{"formula": "Y₆Al₂O", "sg": "#225", "xc": "DFT (PBEsol)", "polycrystalline longitudinal elastic wave velocity vl [km/s]": 5.109, "speed of sound (shear waves, polycrystal) [km/s]": 2.981, "Debye temperature ΘD from the average sound velocity [K]": 344.0}
{"formula": "PdAl", "sg": "#59", "case": "cell parameters taken from NiAl", "xc": "DFT (PBEsol)", "density of states within about 0.2 eV of the Fermi energy [states/eV per atom]": 0.374, "mean Fermi speed [10⁵ m/s]": 7.460}
{"formula": "cubic VFeSb", "case": "[001] axis strained uniaxially by +0.5%", "xc": "DFT (PBEsol)", "remark": "without LO-TO splitting", "highest Γ-point phonon frequency [cm-1]": 282}
{"formula": "Ta₂Si", "sg": "#164", "case": "-3% equibiaxial strain in (10-10)", "xc": "r2SCAN+rVV10", "mean atomic volume [Å^3/atom]": 17.2}
{"formula": "MnGa₂Al₆", "sg": "#189", "xc": "r2SCAN+SOC", "density of states within about 0.2 eV of the Fermi energy [states/eV per atom]": 0.320}
{"formula": "HgBr₃", "sg": "#5", "xc": "DFT (PBEsol)", "remark": "doubtful", "c lattice constant [angstrom]": 8.971}
{"formula": "Mg₂Cd₄S₃Se₃", "sg": "#156", "xc": "SevenNet-0 (machine-learned potential)", "mean atomic volume [Å^3/atom]": 27.1}
{"formula": "GaGeS", "sg": "#166", "xc": "optB88-vdW", "mean atomic volume [Å^3/atom]": 23.5}
{"formula": "MoPt5", "sg": "Cmmm", "xc": "EAM (force field)", "softest optical mode frequency at q = 0 (negative if unstable) [cm-1]": 83.38}
{"formula": "CsKCl₂", "sg": "#166", "case": "cell parameters taken from CsAgCl₂", "xc": "SCAN0", "calculated bandgap energy [eV]": 5.20}
{"formula": "Na₄SrP₂", "sg": "#166", "xc": "hybrid DFT (HSE06)", "softest optical mode frequency at q = 0 (negative if unstable) [cm-1]": 82.63}
{"formula": "Ba4SeTe3", "sg": "Cmmm", "xc": "SevenNet-l3i5 (machine-learned potential)", "heat of formation [eV atom⁻¹]": -1.87}
{"formula": "Xe", "sg": "#194", "case": "under 1.5 GPa pressure", "experiment": "Xe (Fm-3m) at ambient pressure: band gap = 9.28 eV (experimental value quoted from Haensel et al.)", "xc": "r2SCAN+D3(BJ)", "calculated minimum direct band gap [eV]": 7.092}
{"formula": "CdZn₃Se₄", "sg": "#215", "experiment": "CdZn3Se4 (alloy, F-43m): band gap = 2.46 eV (film, 15 K, photoluminescence)", "xc": "r2SCAN-L", "calculated bandgap energy [eV]": 1.33}
{"formula": "Ga₄PAsSb₂", "sg": "#38", "xc": "r2SCAN+D4", "mean atomic volume [Å^3/atom]": 24.7}
{"formula": "Hf₂N₂Se", "sg": "#71", "xc": "WC", "hole effective mass mh* harmonically averaged over directions [m₀]": 0.279}
{"formula": "Ga₄AlN₃Sb₂", "sg": "#160", "xc": "DFT (r2SCAN)", "mean atomic volume [Å^3/atom]": 16.8}
{"formula": "Bi₃FeO", "sg": "#221", "xc": "DFT (PBEsol)", "remark": "not the ground state; doubtful", "spin polarization near the Fermi level [%]": -54.13}
{"formula": "BaPtSn2", "sg": "R-3m", "xc": "MACE-MPA-0 (machine-learned potential)", "heat of formation [eV atom⁻¹]": -0.74}
{"formula": "Sr₂Li₂SiGe", "sg": "#99", "xc": "hybrid DFT (HSE06)", "heat of formation [eV atom⁻¹]": -0.33}
{"formula": "B₄PAsSb₂", "sg": "#25", "xc": "B3PW91", "calculated minimum direct band gap [eV]": 1.431}
{"formula": "Sn₂MoS₃Te₃", "sg": "#156", "xc": "r2SCAN+rVV10", "density [g/cm3]": 5.865, "mean NN distance [angstrom]": 2.681, "a-axis length [angstrom]": 3.727, "c lattice constant [angstrom]": 19.11, "average distance from the Mo site to its 3 nearest neighbors [angstrom]": 2.448}
{"formula": "GeSi₂", "sg": "#141", "case": "[100] axis strained uniaxially by +2%", "xc": "hybrid DFT (HSE06)", "calculated bandgap energy [eV]": 0.90}
{"formula": "HfZrTiN3", "sg": "P63mc", "xc": "DFT (PBEsol)", "c33 [GPa]": 578.5, "c44 [GPa]": 102.7, "Poisson's ratio (Hill)": 0.267, "polycrystalline longitudinal elastic wave velocity vl [km/s]": 7.188, "speed of sound (shear waves, polycrystal) [km/s]": 4.053, "Debye temperature ΘD from the average sound velocity [K]": 606.1}
{"formula": "KScPo₂", "sg": "#194", "xc": "SG4", "remark": "doubtful", "relative permittivity εr (electronic contribution, averaged over directions)": 10.70, "zero-frequency electronic refractive index (directional average)": 3.272}
{"formula": "GaBP₂", "sg": "#8", "xc": "r2SCAN+D3(BJ)", "hole effective mass mh* harmonically averaged over directions [m₀]": 0.330}
{"formula": "Hf₂NbN", "sg": "#65", "xc": "DFT (r2SCAN)", "density [g/cm3]": 11.73, "mean NN distance [angstrom]": 2.199, "a-axis length [angstrom]": 4.741, "length of lattice vector b [angstrom]": 8.969, "c lattice constant [angstrom]": 3.088, "average distance from the Nb site to its 2 nearest neighbors [angstrom]": 2.371}
{"formula": "Hf₂Nb₂CN₃", "sg": "#123", "xc": "DFT (PBEsol)", "heat of formation [eV atom⁻¹]": -1.37}
{"formula": "Zn₂HfO₄", "sg": "#227", "xc": "r2SCAN+rVV10", "mean atomic volume [Å^3/atom]": 11.5}
{"formula": "BaMnGa2Ge", "sg": "P4/mmm", "xc": "hybrid DFT (HSE06)", "mean atomic volume [Å^3/atom]": 20.4}
{"formula": "ScGa₃InN₅", "sg": "#44", "xc": "DFT (r2SCAN)", "remark": "doubtful: the cell and its end members may not have kept one structure", "formation energy referenced to the Immm phases of Sc₄InN₅ and Ga₄InN₅ [meV per atom]": 27.06}
{"formula": "In3AlN3P", "sg": "P3m1", "xc": "rMS-RPBEl", "calculated bandgap energy [eV]": 0.00}